{"compound": "MgCdHg2S4", "space_group": "Pmm2", "system": "on the lattice of MgCdHg2Se4", "method": "hybrid DFT (HSE06)", "calculated lowest direct bandgap [eV]": 1.323}
{"compound": "β-SnS", "space_group": "Cmcm, no. 63", "system": "biaxial ε∥ = -1%, (010) plane", "lab value": "unstrained SnS (alpha-SnS, orthorhombic Pnma): smallest direct gap 1.39 eV (single crystal, 27 K, spectroscopic ellipsometry)", "method": "evGW@r2SCAN", "calculated lowest direct bandgap [eV]": 1.392}
{"compound": "ZnS", "space_group": "P3m1, no. 156", "lab value": "ZnS (zinc blende, F-43m): band gap 3.7 eV", "method": "GW (G₀W₀@r2SCAN)", "calculated lowest direct bandgap [eV]": 3.434}
{"compound": "C18H8N4O2", "space_group": "C2/m", "system": "at 1 GPa", "method": "vdW-DF2", "calculated lowest direct bandgap [eV]": 1.517}
{"compound": "C10H12O8", "space_group": "P-1", "system": "at 1 GPa", "method": "DFT (r2SCAN)", "calculated lowest direct bandgap [eV]": 3.299}
{"compound": "Te", "space_group": "R-3, no. 148", "system": "under 0.5 GPa pressure", "lab value": "Te (hexagonal, P3121) at ambient pressure: band gap 0.33 eV", "method": "hybrid DFT (HSE06)", "calculated lowest direct bandgap [eV]": 1.295}
{"compound": "MgZnSe2", "space_group": "R3m, no. 160", "method": "DFT (LDA)", "calculated lowest direct bandgap [eV]": 1.577}
{"compound": "Sb4TeSe3I4", "space_group": "P3m1, no. 156", "method": "DFT (LDA)", "calculated lowest direct bandgap [eV]": 0.996}
{"compound": "Ga2TeSe", "space_group": "P3m1, no. 156", "lab value": "GaTe0.5Se0.5 (alloy, monoclinic, C2/m): band gap 1.8 eV (nanostructure, photoluminescence)", "method": "r2SCAN+rVV10", "calculated lowest direct bandgap [eV]": 0.833}
{"compound": "InSnO3", "space_group": "P-31m, no. 162", "system": "biaxial ε∥ = -2.4%, (0001) plane", "method": "mTASK", "calculated lowest direct bandgap [eV]": 2.682}
{"compound": "Cs3InF6", "space_group": "I4/mmm, no. 139", "method": "DD-RSH-CAM", "calculated lowest direct bandgap [eV]": 10.92, "median photon energy of the optical transitions [eV]": 19.04}
{"compound": "C18H4Cl4N4S4", "space_group": "P-1", "method": "SCAN0", "calculated lowest direct bandgap [eV]": 2.885}